Simulation summary

We ran HSEsol on LaSc2InN4 (lanthanum scandium indium nitride) [Pmmm, no. 47] and found that its computed E_gap is 0.79 eV. We ran DD-r2SCANH on GeO2 [I41/amd] and found that its computed E_gap is 5.91 eV. As measured, GeO2 (rutile, P42/mnm) has a band gap of 4.68 eV (10 K, optical absorption). We ran HSE06 on beta-Ge3N4 [P63/m] (+1.2% shear strain between [1-100] and [11-20]) and found that its computed E_gap is 3.76 eV. We ran DD-r2SCANH on Ca2HgZnSe4 (calcium mercury zinc selenide) [R3m, no. 160] and found that its computed E_gap is 1.88 eV. When CuSnBi intermetallic [F-43m, no. 216] (at p = 3 GPa) is calculated with SCAN, the computed E_gap is 0.00 eV. When Al2AsGaInSb3 [Cm, no. 8] is calculated with HSE06, the computed E_gap is 0.00 eV. We ran HSE06 on YLuAl6 intermetallic [P-6m2, no. 187] and found that its computed E_gap is 0.00 eV. We ran HSE06 on TiAu4 [I4/m] (+0.75% uniaxial strain along [100]) and found that its computed E_gap is 0.00 eV. When LuAuSi (lutetium gold silicide) [P6_3/mmc, no. 194] is calculated with r2SCAN, the computed E_gap is 0.00 eV. We ran HSE06 on WO3 (tungsten oxide) [Pm-3m, no. 221] (+4.5% [001]/[110] shear strain) and found that its computed E_gap is 1.71 eV. Experimentally, unstrained WO3 (P21/c) has a band gap of 2.72 eV. We ran PBEsol on BaO6RhSb [P312, no. 149] and found that its computed E_gap is 0.00 eV. We ran AM05 on ILiPbSe [R3m, no. 160] and found that its computed E_gap is 1.60 eV.